Cd$_{2}$S$_{3}$SeSn$_{2}$ (space group Cm), at 6 GPa
functional: DFT (PBEsol)
length of lattice vector a: 12.62 Å
b: 3.931 Å
unit-cell parameter c: 6.799 Å
crystal density: 6.387 g cm⁻³
average nearest-neighbor distance: 2.690 Å
shortest Cd nearest-neighbour distance: 2.618 Å

GeN$_{4}$Si$_{2}$ (space group P1), +1% uniaxial strain along [010]
functional: DFT (PBE)
theoretical band gap: 3.69 eV

CoNiSi$_{2}$W$_{2}$ (space group R$\bar{3}$m)
functional: SevenNet-l3i5 (machine-learned potential)
remark: without LO-TO splitting
highest-frequency Γ mode without LO–TO splitting: 379 cm⁻¹

PtSiTi (space group Pnma)
functional: PET-MAD-S 1.6 (machine-learned potential)
volume per atom: 14.8 Å³ per atom

Ga2Al3Sb4As (space group Imm2)
functional: MACE-MPA-0 (machine-learned potential)
Hill shear modulus: 26.23 GPa
polycrystalline Young's modulus (Hill): 67.72 GPa
ν$_{H}$: 0.291
H$_{V}$ (empirical estimate): 3.961 GPa
longitudinal wave speed c$_{L}$ in a polycrystal: 4.406 km/s
transverse sound velocity v$_{t}$ of the polycrystalline aggregate: 2.393 km/s

K2TiCl6 (space group P21/c), on the lattice of K2SnCl6
functional: DFT (PBEsol)
remark: doubtful
electron effective mass: 3.07 m0

GaIn$_{2}$P$_{3}$ (space group Imm2), -0.75% uniaxial strain along [100]
functional: PBE+SOC
reciprocal of the direction-averaged inverse hole effective mass: 0.175 m0

ordered Na$_{0.5}$Li$_{0.5}$S (space group P$\bar{6}$m2)
functional: MACE-MPA-0+D3(BJ) (machine-learned potential)
K$_{0}$: 33 GPa

ordered Si$_{0.5}$Ge$_{0.5}$ (space group R$\bar{3}$m)
functional: PET-OMAD-S (machine-learned potential)
c$_{44}$: 39.97 GPa

4H-carborundum (space group P6$_{3}$mc), at 9 GPa
functional: Vashishta (force field)
volume per atom: 9.9 Å³ per atom
expt.: SiC (R3m) at ambient pressure: volume = 10.33 Å³/atom (diffraction)

CuAu-ordered GaP$_{0.5}$As$_{0.5}$, -0.5% uniaxial strain along [001]
functional: PBE+D3(BJ)
theoretical E$_{g}$^dir: 0.999 eV
expt.: GaP0.5As0.5 (alloy, F-43m): smallest direct gap = 2.04 eV (polycrystal, 1e+17 carriers per cm³, 300 K, electroreflectance)

h-BN (space group P63/mmc), +3% biaxial strain in the (0001) plane
functional: HSE06@PBE
theoretical E$_{g}$^dir: 4.561 eV
expt.: BN (hexagonal (h-BN), P63/mmc): smallest direct gap = 6.45 eV (film, doped, 300 K, photocurrent excitation spectroscopy)

C$_{5}$Mo$_{2}$Ta$_{2}$W (space group P3m1), +1% biaxial strain in the (0001) plane
functional: DFT (PBEsol)
length of lattice vector a: 2.971 Å
unit-cell parameter c: 14.13 Å
crystal density: 12.27 g cm⁻³
average nearest-neighbor distance: 2.202 Å
shortest C nearest-neighbour distance: 2.175 Å
longest C bond length in the first coordination shell: 2.282 Å

Cl$_{2}$InTe$_{2}$Y, 2D form
functional: GLLB-SC
theoretical E$_{g}$^dir: 3.182 eV

N$_{8}$Nb$_{4}$Ta$_{3}$Zr (space group P3m1)
functional: WC
density of states within about 0.4 eV of the Fermi energy: 0.233 states/eV per atom

C$_{3}$Ge$_{2}$Sn (space group Cc), Cc order
functional: DFT (PBEsol)
crystal density: 6.323 g cm⁻³
average nearest-neighbor distance: 2.003 Å
length of lattice vector a: 5.777 Å
b: 10.02 Å
unit-cell parameter c: 5.765 Å
conventional unit cell angle β: 109.2 °

yttrium(III) phosphide (space group Fm$\bar{3}$m)
functional: DFT (PBE)
K$_{0}$: 88 GPa

HfNiO$_{3}$ (space group R$\bar{3}$)
functional: hybrid DFT (HSE06)
theoretical band gap: 4.97 eV

Co$_{3}$Ge$_{4}$Pt (space group Pm)
functional: RPBE
remark: doubtful
density of states within about 0.2 eV of the Fermi energy: 0.454 states/eV per atom

NbO$_{5}$Ta (space group Pmc2$_{1}$), -0.75% biaxial strain in the (001) plane
functional: DFT (PBE)
reciprocal of the direction-averaged inverse hole effective mass: 4.449 m0

KLi2AuO2 (space group Ama2)
functional: MACE-MPA-0 (machine-learned potential)
K$_{0}$: 27 GPa

CoNi$_{4}$Pd$_{5}$ (space group P$\bar{6}$m2)
functional: DFT (PBEsol)
volume per atom: 12.7 Å³ per atom

Cu$_{3}$Ni (space group R$\bar{3}$m), +1% biaxial strain in the (0001) plane
functional: DFT (PBE)
density of states within about 0.2 eV of the Fermi energy: 0.518 states/eV per atom
mean magnitude of the group velocity on the Fermi surface: 5.400 10⁵ m/s

WS2 (space group P21/c), -1% uniaxial strain along [001]
functional: GFN1-xTB (tight binding)
volume per atom: 17.0 Å³ per atom
expt.: unstrained WS2 (R3m): volume = 17.74 Å³/atom (diffraction)